Calculated properties

## TiRuFeGe (space group #216), +1.5% uniaxial strain parallel to [001]
GGA-PBEsol results
total energy per atom referenced to zero strain: 2.807 meV per atom
axial stress under uniaxial loading (tensile positive): 4.616 GPa

## Ca$_{2}$Ti$_{2}$SnSiO$_{10}$ (space group #5), (010)-plane biaxial strain: +1.5%
DSH results
calculated VBM–CBM gap: 5.77 eV

## zinc-blende aluminum arsenide (space group #216)
GW (G0W0 from HSE06) results
calculated VBM–CBM gap: 2.34 eV
lab value: band gap 2.16 eV

## NaAgH$_{3}$ (space group #139)
GGA-PBEsol results
ρ: 4.319 g/cm^3
mean nearest-neighbour (NN) spacing: 2.008 angstrom
a: 5.260 angstrom
unit cell dimension c: 7.440 angstrom
mean distance between the sodium site and the 12 closest atoms: 2.630 angstrom

## Ga3AlBN5 (space group R3m)
GGA-PBEsol results
static relative permittivity: 12.8

## stibnite Sb2S3 (space group Pnma), +1% uniaxial strain along [001]
r2SCAN+D3(BJ) results
remark: without LO-TO splitting
highest optical phonon frequency at Γ: 346 1/cm

## MgZr2C (space group R-3m)
PBEsol+SOC results
DOS within ~0.2 eV of E$_{F}$: 0.429 states/eV per atom
average Fermi velocity: 3.387 10⁵ m/s

## HfZrAg (space group #129)
mBEEF results
ΔE$_{f}$: -0.06 eV per atom

## L10 iron platinum
HSE results
lowest zone-center optical phonon frequency (negative if imaginary): 163.8 1/cm

## Nb2WMo9 (space group Immm)
r²SCAN results
ρ: 10.66 g/cm^3
mean nearest-neighbour (NN) spacing: 2.731 angstrom
a: 4.487 angstrom
b: 8.985 angstrom
unit cell dimension c: 9.525 angstrom
average distance from Nb to its 8 nearest neighbors: 2.763 angstrom

## Cs2Na2HgAs2 (space group R-3m)
DD-PBE0 results
calculated VBM–CBM gap: 1.60 eV

## Cu2HgGeTe2SSe (space group Cm)
PET-MAD-S 1.6 (machine-learned potential) results
transverse acoustic velocity v$_{T}$ in polycrystalline form: 1.815 km s⁻¹
elastic-constant Debye temperature T$_{D}$: 207.1 K

## Ba$_{2}$MgCd$_{3}$Ge$_{4}$ (space group #21), (001)-plane biaxial strain: +0.5%
GGA-PBEsol results
remark: doubtful
DOS within ~0.2 eV of E$_{F}$: 0.400 states/eV per atom

## spinel MgAl$_{2}$Se$_{4}$
r²SCAN results
a: 10.76 angstrom
ρ: 4.204 g/cm^3
mean nearest-neighbour (NN) spacing: 2.551 angstrom
average distance from Al to its 6 nearest neighbors: 2.573 angstrom

## Ag5Cu (space group P4/mmm)
HSE results
remark: without LO-TO splitting
highest optical phonon frequency at Γ: 173 1/cm

## Mo$_{2}$SeTe$_{3}$ (space group #6), -1.5% uniaxial strain parallel to [100]
rVV10 results
DOS within ~0.2 eV of E$_{F}$: 0.282 states/eV per atom
total energy per atom referenced to zero strain: 1.915 meV per atom
axial stress under uniaxial loading (tensile positive): -1.698 GPa

## NaLiMgSe$_{2}$ (space group #156)
DD-RSH-CAM results
calculated VBM–CBM gap: 3.78 eV

## V$_{2}$CoSi$_{2}$ (space group #71)
HSE results
V/N: 12.2 Å³ per atom

## Sc$_{3}$CoNiPt (space group #139)
r²SCAN results
remark: doubtful
B$_{0}$: 123 GPa

## Na$_{2}$MoOBr$_{5}$ (space group #107)
mBEEF results
remark: not the ground state; doubtful: it relaxed to a cell whose proportions differ from the given one's by over 8%
V/N: 33.3 Å³ per atom

## Al2Cu3Ge (space group R-3m)
r²SCAN results
ρ: 6.407 g/cm^3
mean nearest-neighbour (NN) spacing: 2.545 angstrom
a: 4.945 angstrom
unit cell dimension c: 11.65 angstrom
mean distance between the aluminum site and the 16 closest atoms: 2.894 angstrom

## Rh2O3(II)-type gallium oxide
TASK results
calculated VBM–CBM gap: 4.27 eV
lab value: Ga2O3 (monoclinic, C2/m): band gap 4.9 eV

## MgAg$_{2}$GeTe$_{4}$ (space group #121)
GGA-PBEsol results
remark: without LO-TO splitting
highest optical phonon frequency at Γ: 243 1/cm

## barium hexafluorotitanate (BaTiF$_{6}$) (space group #225)
PET-MAD-S 1.6 (machine-learned potential) results
lowest zone-center optical phonon frequency (negative if imaginary): -54.37 1/cm